MoC-gated 1.8 nm HfO2 on 0.4 nm SiO2 IL (Al ×2 in cap plane, N ×1 in O plane) | PBEsol | interfacial work of separation 6.57 J/m²
Zr2As (I4/mmm) | r2SCAN | calculated density 7.22 g/cc | decomposition energy (negative if stable) 43 meV/atom | cohesive energy of the solid 5.76 eV/atom | density of states at the Fermi level 0.61 per eV per atom
rhombohedral Ti4Sn2C3 (R-3m) | r2SCAN | volume 13.9 Å3/atom
orthorhombic CsScInF7 (Pmma) | r2SCAN | net spin moment 0.00 μB per atom
KGaF4 (P4/mmm) | r2SCAN | volume 15.0 Å3/atom [experiment: KGaF4 (Pnma): volume = 14.56 Å³/atom (diffraction)]
(110)-oriented orthorhombic YCu4Al surface (Cmmm) | r2SCAN | γ_surf 1.55 J/m²
10^20.52 cm⁻³ Nb-doped WS2 from growth at 1100 °C and anion share 0.78 | Our DFT code (r2SCAN) | log₁₀(p/cm⁻³) 20.52 | supersaturation (μ − μ_sat) -0.254 eV
monoclinic Na3AlTe3 (C2/c) | r2SCAN+rVV10 | calculated density 3.52 g/cc | decomposition energy (negative if stable) 13 meV/atom | cohesive energy of the solid 3.04 eV/atom
Zn-doped (10^19 cm⁻³) AlSb alloyed with 7% AlAs and grown at 900 °C with an anion share of 0.7 | VASP (PBEsol with hybrid band edges) | log₁₀(p/cm⁻³) 18.99 | acceptor ionization energy 0.0378 eV | supersaturation (μ − μ_sat) -0.483 eV
cubic DyScGa6 (Fm-3m) | BEEF-vdW | ΔEf -0.48 eV/atom
Si:B ([B] = 10^18.5 cm⁻³) grown at 1100 °C | Our DFT code (r2SCAN) | log₁₀(p/cm⁻³) 18.50 | decimal logarithm of the solubility in atoms per cubic centimetre 20.00 | supersaturation (μ − μ_sat) -0.495 eV
Bi2MoO6 (Fmm2) | r2SCAN+U | volume 14.1 Å3/atom [experiment: Bi2MoO6 (Pca21): volume = 13.62 Å³/atom (diffraction)]
tetragonal Tl2AlF5 (P4/mmm) | HSE06 | theoretical bandgap 4.91 eV
(331)-oriented half-Heusler MgCuBi surface | r2SCAN | γ_surf 0.75 J/m²
Cr³⁺ in Rb2NaAlF6 at P = 3.2 GPa | VASP and PySCF (embedded CASSCF) | position of the ²E level 2.442 eV | ⁴A_2 → ⁴T_2 absorption energy 1.881 eV | emission photon energy 1.589 eV
tetragonal Zr2Rh2Pb (P4/mbm) | PBEsol | net spin moment 0.00 μB per atom